First-principles data

tetragonal C1 O4 Sn1 (I-4)
functional: PBE0@PBE
calculated energy gap: 5.1 eV

MnRh3B2C2 (P-6m2), -1.2% uniaxial strain along [0001]
functional: GGA-PBE
calculated energy gap: 0.0 eV

monoclinic Ge1 Si7 (Pm)
functional: PBE0@PBE
calculated energy gap: 1.5 eV

HfZrCN (R3m), +2% biaxial strain in the (0001) plane, other dimensions held
functional: PW91
calculated energy gap: 0.0 eV

cubic C4 Mo1 Ta3 (Pm-3m)
functional: AM05
calculated energy gap: 0.0 eV

orthorhombic Ge1 Se2 Sn1 (Cmc2_1), (100) biaxial strain, ε = +0.8%
functional: optB86b-vdW
calculated energy gap: 0.3 eV

Mo1 S4 W1, freestanding sheet
functional: HSE06@PBE
calculated energy gap: 2.3 eV

trigonal In1 N2 Sc1 (P3m1)
functional: LDA+SOC
calculated energy gap: 1.3 eV

tetragonal Hf1 O2 (P4_2/nmc)
functional: GLLB-SC
calculated energy gap: 7.8 eV
experimental value: Hf1 O2 (phase not stated): band gap 5.8 eV (approximate)

orthorhombic Cl1 K1 O3 (Pnma)
functional: GGA-PBE
calculated energy gap: 5.6 eV
experimental value: Cl1 K1 O3 (P21/m): band gap 8.0 eV (reflection and photoemission yield spectra)

trigonal N3 Ru1 Zr2 (P-3m1)
functional: MS2
calculated energy gap: 0.0 eV

orthorhombic Ca1 Cl1 P1 Sr1 (Pmmm), with the lattice vectors of SrCaPBr
functional: GGA-PBE
calculated energy gap: 0.2 eV

cubic Ba1 Bi1 In1 Se6 Sr1 (F-43m)
functional: GGA-PBE
calculated energy gap: 0.0 eV

hexagonal Fe5 Gd1 (P6/mmm)
functional: GGA-PBEsol
calculated energy gap: 0.0 eV

orthorhombic B2 N1 P1 (Amm2), 1 GPa
functional: rVV10
calculated energy gap: 1.0 eV

In2Ga2PAs3 (R3m)
functional: B3LYP
calculated energy gap: 0.8 eV

V2GaN MAX phase, -2% axial strain in the [0001] direction
functional: GGA-PBEsol
calculated energy gap: 0.0 eV

6H-ZnS, input structure: variant 2 in space group P63mc
functional: GGA-PBEsol
calculated energy gap: 2.4 eV
experimental value: band gap 3.84 eV (6H)

tetragonal Al2 In1 (I4/mmm)
functional: LAK
calculated energy gap: 0.0 eV

In2AlPAs2 (I-4m2)
functional: PBE0
calculated energy gap: 1.7 eV

monoclinic Al1 Ga3 N4 (Cc)
functional: GGA-PBE
calculated energy gap: 2.6 eV
experimental value: Al0.25Ga0.75N (alloy): optical gap 4.2 eV (film, nanostructure, 10 K, approximate absorption edge, waveguide layer in GaN quantum dot heterostructure, photoluminescence excitation)

Sr3CrN3 (P63/m), at 10 GPa
functional: r²SCAN
calculated energy gap: 0.0 eV

cubic S2 Sn1 (Fd-3m), (001) biaxial strain, ε = +1%
functional: PBE+D3
calculated energy gap: 1.2 eV
experimental value: unstrained S2 Sn1 (P-3m1): band gap 2.29 eV (300 K, piezoreflectance)

trigonal Mg1 O4 Zn3 (P3m1)
functional: GW (G₀W₀@PBEsol)
calculated energy gap: 2.5 eV
experimental value: Mg1 O4 Zn3 (alloy, P63mc): band gap 3.83 eV (film, optical absorption)

hexagonal Mn1 Se1 (P6_3/mmc), +0.5% axial strain in the [0001] direction
functional: DFT-LDA
calculated energy gap: 0.0 eV
experimental value: unstrained Mn1 Se1 (NaCl type, Fm-3m): band gap 2.5 eV

HfTi7Si7Ge (Pm), +1.5% biaxial strain in the (001) plane
functional: GGA-PBEsol
calculated energy gap: 0.0 eV

triclinic Se5 Te4 (P1), (100) biaxial strain, ε = +1.5%
functional: GGA-PBEsol
calculated energy gap: 0.0 eV

tetragonal B1 Ca3 N3 (P4/mmm), [100] axis strained by +2.25%, remaining dimensions unchanged
functional: HSE06@PBE
calculated energy gap: 1.5 eV

CsRbZrCl6 (F-43m), +1.6% uniaxial strain along [110]
functional: HSE06@PBE
calculated energy gap: 5.3 eV

tetragonal As1 In2 N1 (P-4m2), 4 GPa
functional: TPSS
calculated energy gap: 0.0 eV

Hf1 S1 Te1, freestanding sheet, biaxial strain ε∥ = -0.5%
functional: DFT-LDA
calculated energy gap: 0.0 eV

orthorhombic Cl1 H1 Li2 O1 (Pnma)
functional: GGA-PBE
calculated energy gap: 5.1 eV